Formula; Symmetry; System; Method; Remark; Result; experiment
orthorhombic SnS; Amm2, orthorhombic; -; r²SCAN+rVV10; -; "lattice constant a 3.914 Å; lattice constant b 9.398 Å; lattice constant c 8.354 Å; density 4.889 g/cm³; mean distance to the nearest neighbour 2.611 Å"; SnS (orthorhombic, Pnma): density = 5.08 g/cm³
monoclinic HfSe3; P21/m, monoclinic; (001) biaxial strain, ε = -1%; r²SCAN+D3(BJ); -; "lattice constant a 5.338 Å; lattice constant b 3.679 Å; lattice constant c 9.483 Å; density 7.473 g/cm³; mean distance to the nearest neighbour 2.526 Å; shortest distance from Hf to its first shell of neighbours 2.697 Å"; HfSe3 (P21/m): a = 5.379 Å (295 K, powder X-ray diffraction, on the paper's own axes)
trigonal PdNi4Cu4In3; P3m1, trigonal; at 3 GPa; DFT (PBEsol); -; "lattice constant a 4.181 Å; lattice constant c 10.41 Å; density 9.906 g/cm³; mean distance to the nearest neighbour 2.509 Å"; -
tetragonal Pd2Pt2Al; I4/mmm, tetragonal; -; r2SCAN meta-GGA; -; "lattice constant a 2.833 Å; lattice constant c 18.33 Å; density 14.23 g/cm³; mean distance to the nearest neighbour 2.646 Å; shortest distance from Pd to its first shell of neighbours 2.555 Å; longest distance from Pd to its first shell of neighbours 2.852 Å"; -
tetragonal Zr4Co3NiSi4; I-42m, tetragonal; (001) biaxial strain, ε = +1.5%; DFT (PBEsol); -; "lattice constant a 5.843 Å; lattice constant c 11.38 Å; density 6.093 g/cm³; mean distance to the nearest neighbour 2.499 Å; shortest distance from Co to its first shell of neighbours 2.494 Å; longest distance from Co to its first shell of neighbours 2.511 Å"; -
orthorhombic Co2PtAl4; Imm2, orthorhombic; -; r2SCAN meta-GGA; -; "lattice constant a 2.783 Å; lattice constant b 3.552 Å; lattice constant c 18.72 Å; density 7.553 g/cm³; mean distance to the nearest neighbour 2.467 Å"; -
rhombohedral ordered Hg0.25Cd0.75Se0.5Te0.5; R3m, rhombohedral; (10-10) biaxial strain, ε = -3%; HSE06 hybrid DFT; -; "lattice constant a 4.569 Å; lattice constant c 42.73 Å; density 6.332 g/cm³; mean distance to the nearest neighbour 2.684 Å; shortest distance from Te to its first shell of neighbours 2.769 Å; longest distance from Te to its first shell of neighbours 2.807 Å"; -
rhombohedral ZnIn2Se4; R3m, rhombohedral; (0001) biaxial strain, ε = +1%; HSE06+D3; -; "lattice constant a 4.084 Å; lattice constant c 38.70 Å; density 5.444 g/cm³; mean distance to the nearest neighbour 2.569 Å; shortest distance from Se to its first shell of neighbours 2.432 Å; longest distance from Se to its first shell of neighbours 2.837 Å"; unstrained ZnIn2Se4 (defect chalcopyrite, I-4): density = 5.44 g/cm³
rhombohedral In5GaAlP7; R3m, rhombohedral; (0001) biaxial strain, ε = +2.4%; r2SCAN meta-GGA; -; "lattice constant a 4.183 Å; lattice constant c 69.32 Å; density 4.209 g/cm³; mean distance to the nearest neighbour 2.492 Å; shortest distance from Al to its first shell of neighbours 2.356 Å; longest distance from Al to its first shell of neighbours 2.503 Å"; -
cubic BaMoSe3; Pm-3m, cubic; -; DFT (PBEsol); -; "lattice constant a 4.979 Å; density 6.325 g/cm³; mean distance to the nearest neighbour 2.696 Å"; -
triclinic C6H16Cu2N2O12; P-1, triclinic; at 1 GPa; r²SCAN+D3(BJ); doubtful: two programs disagree under rVV10; "lattice constant a 6.603 Å; lattice constant c 7.731 Å; change in volume -5.018 %"; -
tetragonal Ti8GaC4; I4/m, tetragonal; -; r2SCAN meta-GGA; -; "lattice constant a 10.56 Å; lattice constant c 3.115 Å; density 4.790 g/cm³; mean distance to the nearest neighbour 2.159 Å"; -